Simulation summary

1. MgZnSe2 (P3m1): HSE06+D3(BJ) computed maximum bandgap in the neighbourhood of the Fermi energy 2.653 eV, computed gap between the highest occupied and lowest unoccupied levels 2.653 eV
2. γ-GaSe (R3m), V(Ga)⁰ center (site 1 of 2), under +2% of biaxial strain in the (0001) plane, 28-atom cell: revPBE+D3(BJ) computed maximum bandgap in the neighbourhood of the Fermi energy 0.233 eV, computed gap between the highest occupied and lowest unoccupied levels 0.000 eV [measured: undoped GaSe (R3m): band gap 2.0 eV]
3. ordered WSe1.5Te0.5 (P3m1): DFT-PBEsol computed maximum bandgap in the neighbourhood of the Fermi energy 0.823 eV, computed gap between the highest occupied and lowest unoccupied levels 0.823 eV
4. ordered AlSb0.75As0.25 (P-43m), As(Sb)⁰ center, 32-atom cell: TPSS computed maximum bandgap in the neighbourhood of the Fermi energy 0.931 eV, computed gap between the highest occupied and lowest unoccupied levels 0.931 eV
5. H4PF (P63mc), neutral F vacancy, 36-atom cell: HSE06@PBE computed maximum bandgap in the neighbourhood of the Fermi energy 2.823 eV, computed gap between the highest occupied and lowest unoccupied levels 2.230 eV, total spin moment ms of the cell 1 μ_B, maximum site-projected spin moment 0.160 μ_B
6. ordered Mg0.25Zn0.75O (Pm-3m), Mg(Zn)⁰ center, 32-atom cell: HSE06@PBE computed maximum bandgap in the neighbourhood of the Fermi energy 2.957 eV, computed gap between the highest occupied and lowest unoccupied levels 2.957 eV [measured: Mg0.25Zn0.75O (alloy, wurtzite, P63mc): band gap 3.8 eV (film, 300 K, optical absorption)]
7. K2 Nb1 O6 Sb1 (Fm-3m), Hf(Nb) center, 1 in 4: DFT-PBEsol computed maximum bandgap in the neighbourhood of the Fermi energy 1.898 eV, computed gap between the highest occupied and lowest unoccupied levels 0.000 eV
8. Ge2 N4 Si1 (Cc): RPBE computed maximum bandgap in the neighbourhood of the Fermi energy 2.303 eV, computed gap between the highest occupied and lowest unoccupied levels 2.303 eV